First-principles data

According to SG4, Cd incorporated on the Zn sublattice (6-fold site) in ScZn2 (space group P63/mmc, no. 194) (on 1 of 24 sublattice sites) has a DOS near E_F (about ±0.4 eV) of 0.850 states/eV per atom.
At the GGA-PBEsol level, a neutral vacancy on the Ni sublattice in TaRh2Ni (space group I4/mmm, no. 139) (32 atoms per supercell, pure elements as reference) shows a ΔE_f of 1.73 eV.
At the HSE level, HfTiN2 (space group R-3m, no. 166) shows a DOS near E_F (about ±0.2 eV) of 0.326 states/eV per atom and an average electron speed at the Fermi level of 7.736 10⁵ m/s.
According to PET-MAD-S 1.6 (machine-learned potential), Ca2TeF2 (space group Fmmm, no. 69) has a VRH shear modulus G of 34.64 GPa, a Young's modulus (Voigt–Reuss–Hill average) of 86.48 GPa, a polycrystalline Poisson's ratio ν (Hill average) of 0.248, a polycrystalline longitudinal sound velocity of 4.987 km s⁻¹, a polycrystalline transverse sound velocity of 2.886 km s⁻¹ and a Debye temperature derived from elastic moduli of 353.6 K.
At the WC level, In incorporated on the Si sublattice in Sn2GeSi (space group P-6m2, no. 187) (on 1 of 8 sublattice sites) (remark: doubtful: it includes the strain energy of another functional's geometry) shows an energy of substitution of 0.38 eV.
According to BEEF-vdW, the (100) Ba2Cu2Cd2S5 surface (space group C2/m, no. 12) (13.2 Å thin film) has an EA of 2.94 eV.
According to SOGGA11, Sr incorporated on the Zr sublattice in orthorhombic calcium zirconate (space group Pnma, no. 62) (on 1 of 8 sublattice sites) has a total magnetization of the cell of 2 μB and a maximum site-projected spin moment of 0.453 μB.
According to r²SCAN, the (100) SrCo2PAs surface (space group I4mm, no. 107) (5.7 Å thin film) (remark: doubtful) has an electron work function of 3.69 eV.
According to GGA-PBEsol, the (110) HfTa4Ir5 surface (space group P4/mmm, no. 123) (6.1 Å thin film) has a specific surface energy of 2.93 J m-2.
According to GGA-PBEsol, a neutral vacancy on the Pd sublattice (site 2 of 3) in Lu3Pd4 (space group R-3, no. 148) (Lu-rich limit, 28-atom supercell) has a ΔE_f of 0.25 eV.
At the HSE03 level, a free-standing 2D crystal of ZrSe2 (zirconium diselenide) (space group P-6m2, no. 187) (thickness of 3 layers) (remark: doubtful) shows an ionisation energy of 5.93 eV. When ZrSe2 (P-3m1) is measured, the ionisation energy is 6.12 eV (single crystal, (001) face, photoemission).
According to HSE, Al incorporated on the Ga sublattice in In2GaSb3 (space group P21, no. 4) (on 1 of 4 sublattice sites) (remark: doubtful: it includes the strain energy of another functional's geometry) has an energy of substitution of -0.11 eV.
At the r²SCAN level, the (110) Mg2AuAg surface (space group Fm-3m, no. 225) (9.2 Å thin film) shows an electron work function of 4.10 eV.
According to r²SCAN, the (100) CuZrP2 surface (space group P4/nmm, no. 129) (5.3 Å thin film) has an electron work function of 4.63 eV.
According to HSE, the (101) surface of Sc4NbCo5 (space group P4/mmm) (12.1 Å film) has a net magnetic moment μ of 0.37 μB per atom.
According to HLE17, the (110) CuSnSb2 surface (space group I-42d, no. 122) (6.5 Å thin film) (remark: doubtful) has a DOS near E_F (about ±0.2 eV) of 0.645 states/eV per atom.
According to r²SCAN, Ga incorporated on the Ge sublattice (site 1 of 3) in Ge5Si7 (space group P2, no. 3) (on 1 of 10 sublattice sites) has an energy of substitution of 0.45 eV.
According to SCAN+rVV10, a neutral Al-on-P antisite (site 3 of 4) in In5AlP6 (space group Pmm2, no. 25) (24 atoms per supercell, pure elements as reference) (remark: doubtful: it includes the strain energy of another functional's geometry) has a ΔE_f of 2.77 eV.
According to SevenNet-0 (machine-learned potential), the (110) ScNbRuRh surface (space group F-43m, no. 216) (6.7 Å thin film) has a specific surface energy of 1.45 J m-2.
According to evGW0@r2SCAN, Bi incorporated on the Se sublattice in CuAl2AsSe2 (space group I-4m2, no. 119) (on 1 of 10 sublattice sites) (remark: doubtful) has a computed widest band gap in the vicinity of the Fermi level of 0.627 eV.
According to HISS, the (010) surface of Mn2TiSe4 (space group Cm) (3.5 Å film) has a maximum site-projected spin moment of 4.612 μB.
At the HSE level, the (110) surface of Ti2NbIn (space group P4/mmm) (7.1 Å film) shows a DOS near E_F (about ±0.2 eV) of 0.913 states/eV per atom.
At the r²SCAN level, Ti5RuFe4 (space group P4/mmm, no. 123) shows a DOS near E_F (about ±0.2 eV) of 0.195 states/eV per atom, a VRH shear modulus G of 116.0 GPa, a Young's modulus (Voigt–Reuss–Hill average) of 294.0 GPa, a C11 of 429.9 GPa, a C12 of 94.01 GPa and a C13 of 103.2 GPa.
At the GGA-PBEsol level, Pd incorporated on the Pt sublattice (next to 12 Pt) in RhPt4 (space group R-3m, no. 166) (on 1 of 28 sublattice sites) shows an energy of substitution of -0.11 eV.